| Crystal | Symmetry | System | Method | Remark | Calculated energy band gap [eV] | observed |
|---|---|---|---|---|---|---|
| Hg2Mg2Se3Te | P-4m2 | (100)-plane biaxial strain: +1.6%, cell clamped out of plane | LDA | doubtful: the gap is so narrow that the bands may be crossed or inverted | 0.06 | - |
| W3Ta | R-3m | on the lattice of W3Fe | HISS | - | 0.00 | - |
| SnO | P6_3mc | - | HSE06 | - | 1.18 | SnO (P4/nmm): band gap = 0.7 eV |
| MgInAl | Imma | - | HSE06 | - | 0.00 | - |